Q: What does r2SCAN, corrected for spin-orbit coupling give for Bi₂Cs₃Br₉ perovskite?
A: The E_f is -1.38 eV/atom.

Experimentally, IrSc (Pm-3m) has a formation enthalpy of -180 kJ/mol, or -0.93 eV per atom (give or take 0.031, by direct synthesis calorimetry).
Task: estimate the DFT-LDA result for B2 IrSc.
Answer: E_f -1.05 eV/atom

When SnCl2 (Pnma) is measured, the formation enthalpy is -81.1 kcal/mol (291 K).
Task: estimate the DFT (PBEsol) result for PbCl2-type SnCl₂.
Answer: E_f -1.04 eV/atom

Q: What does revPBE+D3 give for LiBaF3 [Pm-3m]?
A: The E_f is -3.51 eV/atom.

Experimentally, ZrNi5 (F-43m) has a formation enthalpy of -210 kJ/mol.
Task: estimate the MS2 result for AuBe5-type ZrNi5 [F-43m].
Answer: E_f -0.32 eV/atom

Measurements on BiTeCl (P63mc) find a formation enthalpy of -165.2 kJ/mol (298 K, from decomposition vapour pressure data).
Q: What does rVV10 give for hexagonal BiTeCl [P6₃mc]?
A: The E_f is -0.68 eV/atom.

Experiment gives NiZr2 (I4/mcm) a formation enthalpy of -93.61 kJ/mol (298 K, direct synthesis calorimetry).
Task: estimate the DFT (r2SCAN) result for C16 NiZr₂ [I4/mcm].
Answer: E_f -0.30 eV/atom

Measurements on ScB2 (P6/mmm) find a formation enthalpy of -307 kJ/mol (298 K, solute-solvent drop calorimetry).
Q: What does r2SCAN0 give for AlB2-type ScB2 [P6/mmm]?
A: The E_f is -0.91 eV/atom.

In experiments on Y2SiO5 (C2/c), the formation enthalpy is -2868 kJ/mol (high-temperature drop solution calorimetry).
Q: What does revPBE+D3 give for X2-Y₂SiO₅?
A: The E_f is -3.36 eV/atom.

As measured, AgCl (Fm-3m) has a formation enthalpy of -127.1 kJ/mol, or -0.6587 eV/atom (298 K).
Q: What does DFT (r2SCAN) give for rock-salt AgCl?
A: The E_f is -0.64 eV/atom.

As measured, CdSb (Pbca) has a formation enthalpy of -14.4 kJ/mol, or -0.0746 eV/atom (298 K).
Task: estimate the PBE+D3 result for orthorhombic cadmium antimonide (CdSb) [Pbca].
Answer: E_f 0.00 eV/atom

Task: estimate the BLYP result for rhombohedral thallium bismuth telluride (TlBiTe₂) [R3̄m].
Answer: E_f -0.33 eV/atom

Q: What does revPBE give for perovskite CuKF₃ [I4/mcm]?
A: The E_f is -2.00 eV/atom.

When Ni31Si12 (P321) is measured, the formation enthalpy is -1850 kJ/mol, or -0.4459 eV/atom.
Q: What does AM05 give for Ni31Si12 [P321]?
A: The E_f is -0.58 eV/atom.

Q: What does r2SCAN+D4 give for Au2HfAl [Fm-3m]?
A: The E_f is -0.52 eV/atom.

In the lab, OsSb2 (Pnnm) shows a formation enthalpy of -22.2 kJ/mol (powder, high-temperature direct synthesis calorimetry).
Q: What does BLYP give for marcasite-type OsSb₂?
A: The E_f is 0.11 eV/atom.

Experimentally, MgCaSiO4 (Pnma) has a formation enthalpy of -2251.3 kJ/mol (monticellite, 298 K).
Task: estimate the hybrid DFT (HSE06) result for monticellite (MgCaSiO₄) [Pnma].
Answer: E_f -3.07 eV/atom

Experimentally, Pd3Si (Pnma) has a formation enthalpy of -253 kJ/mol (298 K).
Q: What does revTPSS give for Pd3Si [Pnma]?
A: The E_f is -0.65 eV/atom.

Task: estimate the optB88-vdW result for AlB2-type TbB₂.
Answer: E_f -0.58 eV/atom

Q: What does optB88-vdW give for monoclinic NbS₂Cl₂ [C2/m]?
A: The E_f is -1.21 eV/atom.

Task: estimate the hybrid DFT (HSE06) result for vacancy-ordered double perovskite Rb2SnBr6 [Fm-3m].
Answer: E_f -1.33 eV/atom

Task: estimate the BLYP result for monoclinic Yb₃K₆P₅S₂₀ [C2/c].
Answer: E_f -1.01 eV/atom

Q: What does DFT (PBEsol) give for paramelaconite (Cu₄O₃)?
A: The E_f is -0.50 eV/atom.

Experiment gives Al3Na5F14 (P4/mnc) a formation enthalpy of -7580 kJ/mol (298 K, thermochemical tables).
Task: estimate the optB88-vdW result for chiolite Al₃Na₅F₁₄.
Answer: E_f -3.47 eV/atom